Computed values

At the DFT-r2SCAN level, CdTbRbTe3 (#63) (remark: not the ground state) shows a largest spin moment on one atom of 5.779 μB.

At the DFT-r2SCAN level, a neutral Co monovacancy (VCo) in Cu3Co3S8 (#166) (supercell of 28 atoms) shows a density of states within about 0.4 eV of the Fermi level of 0.492 states/eV per atom.

At the MACE-MPA-0 (machine-learned potential) level, an Al3Ga2Zn2(100) slab (#12) (film thickness 22.8 Å) shows a surface energy of 0.7 J/m2.

According to DFT-HSE06, Cu2Ni3La (#191) has a density of states within about 0.4 eV of the Fermi level of 0.355 states/eV per atom.

Experimentally, NaAlH4 (I41/a) has a formation enthalpy of -115.5 kJ/mol, or -0.1995 eV/atom (298 K). According to DFT-PBEsol, tetragonal sodium alanate has a formation energy of -0.1 eV/atom.

Measurements on Cu3Sn (Pmmn) find a volume of 14.05 Å³/atom (diffraction). According to DFT-r2SCAN, epsilon-Cu3Sn (Pmmn) has a volume of 14 Å³/atom.

At the r2SCAN+SOC level, a neutral Sr monovacancy (VSr) (8-fold site) in Sr5Si2As (#140) (supercell of 32 atoms) shows a density of states within about 0.4 eV of the Fermi level of 0.399 states/eV per atom.

At the SOGGA level, the (010) surface of Ca2Zn3Al (Cm) (4.5 Å film) shows a density of states within about 0.2 eV of the Fermi level of 0.694 states/eV per atom.